Simulation summary

* AlGaAs$_{2}$ (space group Cm, No. 8), Cm-type order, 56% pairs of dissimilar atoms: PET-OMat-S (machine-learned potential) average volume per atom 23.7 A^3/atom
* Lu$_{4}$Ag$_{2}$LiCuS$_{8}$ (space group Cm, No. 8), -2.25% (001) biaxial strain: DFT (PBEsol) (remark: doubtful) CBM effective mass 0.89 m0
* Ba$_{2}$TiPbO$_{6}$ (space group Fm-3m, No. 225): PW91 calculated E$_{gap}$ 1.56 eV
* ScGa$_{3}$Al$_{2}$N$_{6}$ (space group P3m1, No. 156): DFT (r2SCAN) calculated E$_{gap}$ 3.10 eV
* B2 MnNi, at the lattice parameters of MnZn: PBE+SOC net magnetic moment μ 2.21 Bohr magnetons per atom
* LiAgB$_{2}$H$_{8}$ (space group P3m1, No. 156): PET-MAD-S 1.6 (machine-learned potential) (remark: without LO-TO splitting) highest optical phonon frequency at Γ 2602 1/cm
* MgSe (space group P6$_{3}$mc, No. 186): DFT (PBE) (remark: without LO-TO splitting) highest optical phonon frequency at Γ 313 1/cm
* MgGdGa (space group P-62m, No. 189): DFT (r2SCAN) largest on-site spin moment 7.093 μ_B
* Ti$_{2}$SSe$_{2}$Te (space group P3m1, No. 156): optB88-vdW density of states N(E) averaged over approximately E$_{F}$ ± 0.2 eV 0.565 states/eV per atom
* AgGaO$_{2}$ (space group R-3m, No. 166), at the lattice parameters of AgInO$_{2}$: DFT (PBEsol) bulk modulus B 53 GPa [experimental value: AgGaO2 (delafossite, R-3m): bulk modulus 172 GPa (powder, high-pressure X-ray diffraction)]
* TaNb$_{5}$N$_{6}$ (space group Imm2, No. 44): DFT (r2SCAN) a 2.951 Å, lattice parameter b 17.27 Å, lattice constant c 5.111 Å, calculated density 9.301 g cm⁻³, average nearest-neighbor distance 2.224 Å, minimum first-shell distance around Ta 2.216 Å
* Ge$_{5}$Si (space group Imm2, No. 44), +0.5% (001) biaxial strain: DFT (PBEsol) frequency of the lowest Γ-point optical mode (negative values denote imaginary frequencies) 75.46 1/cm
* La$_{3}$In (space group P6$_{3}$/mmc, No. 194): DFT (PBEsol) density of states N(E) averaged over approximately E$_{F}$ ± 0.2 eV 1.314 states/eV per atom
* KCuH$_{2}$O$_{2}$ (space group C2, No. 5), under 10 GPa pressure: hybrid DFT (HSE06) calculated E$_{gap}$ 4.26 eV
* SrTi$_{2}$HfO$_{6}$ (space group P4/mmm, No. 123): SevenNet-0 (machine-learned potential) (remark: without LO-TO splitting) highest optical phonon frequency at Γ 766 1/cm
* AuCoO3 (space group Cmcm): PBE+U largest on-site spin moment 2.720 μ_B
* Cu (space group Fm-3m, No. 225), -3% (110) biaxial strain: DFT (PBE) density of states N(E) averaged over approximately E$_{F}$ ± 0.2 eV 0.298 states/eV per atom, average Fermi velocity 10.99 10⁵ m/s, average in-plane stress (tensile positive) -6.724 GPa
* Cs$_{4}$SnPI$_{3}$ (space group P-6m2, No. 187), uniaxial [0001] strain of +1.5%: DFT (PBE) mean transverse strain ε$_{trans}$ -0.391 %
* HfZrMoN$_{3}$ (space group P3m1, No. 156): BLYP (remark: doubtful: it includes the strain energy of another functional's geometry) ΔH$_{f}$ -1.32 eV/atom
* Ag1 Cl6 Cs2 Tl1 (space group P4/mmm, No. 123): SevenNet-0 (machine-learned potential) arithmetic mean of the Voigt and Reuss shear moduli 9.04 GPa, Young's modulus (Voigt–Reuss–Hill average) 23.66 GPa, second-order elastic constant C$_{11}$ 47.02 GPa, second-order elastic constant C$_{12}$ 16.71 GPa, second-order elastic constant C$_{13}$ 13.15 GPa, second-order elastic constant C$_{33}$ 21.24 GPa
* LaNiSnH2 (space group P63/mmc), +3% uniaxial strain along [0001]: PET-OMat-S (machine-learned potential) E$_{strained}$ − E$_{unstrained}$ 2.356 meV/atom, uniaxial normal stress (compression negative) 1.359 GPa
* SnGe3Si12 (space group R3m), -1.5% biaxial strain in the (0001) plane: DFT (r2SCAN) strain perpendicular to the (0001) plane 0.623 %
* PtSiCSn (space group P3m1, No. 156): DFT (LDA) density of states N(E) averaged over approximately E$_{F}$ ± 0.2 eV 0.291 states/eV per atom
* Lu (space group P63/mmc): WC (remark: without LO-TO splitting) highest optical phonon frequency at Γ 130 1/cm
* wurtzite LiBr (space group P63mc), -4.5% uniaxial strain along [1-100], other dimensions held: DFT (PBEsol) calculated E$_{gap}$ 4.92 eV [experimental value: unstrained LiBr (NaCl structure, Fm-3m): band gap 7.95 eV]
* BaY$_{2}$MnO$_{5}$ (space group Immm, No. 71), +1.6% axial strain along [100] at fixed cross-section: DFT (PBEsol) density of states N(E) averaged over approximately E$_{F}$ ± 0.2 eV 0.213 states/eV per atom, spin polarisation in the vicinity of the Fermi level -42.37 %, largest on-site spin moment 3.740 μ_B
* Pd$_{2}$AuBi (space group Fm-3m, No. 225): PET-OMAD-S (machine-learned potential) bulk modulus B 140 GPa
* TaNbO4 (space group P21/c): LAK density of states N(E) averaged over approximately E$_{F}$ ± 0.4 eV 0.392 states/eV per atom
* Mg$_{3}$Cd$_{3}$Zn$_{2}$S$_{8}$ (space group C2/m, No. 12), under 3 GPa pressure: DFT (PBE) a 24.35 Å, lattice parameter b 3.701 Å, lattice constant c 6.419 Å, calculated density 4.596 g cm⁻³, average nearest-neighbor distance 2.585 Å, minimum first-shell distance around Zn 2.530 Å
* ZrNb$_{4}$VN$_{6}$ (space group P3m1, No. 156): DFT (PBE) density of states N(E) averaged over approximately E$_{F}$ ± 0.4 eV 0.536 states/eV per atom
* CdCuO$_{2}$ (space group R3m, No. 160): DFT (PBEsol) (remark: doubtful: it includes the strain energy of another functional's geometry) ΔH$_{f}$ -0.61 eV/atom
* Pb3 S1 Se1 Te1 (space group Cm, No. 8): PET-OMAD-S (machine-learned potential) arithmetic mean of the Voigt and Reuss shear moduli 16.43 GPa, Young's modulus (Voigt–Reuss–Hill average) 43.15 GPa, Poisson's ratio (Hill) 0.314, polycrystalline P-wave velocity 2.743 km s⁻¹, v$_{t}$ (polycrystal) 1.429 km s⁻¹, elastic-constant Debye temperature T$_{D}$ 153.9 K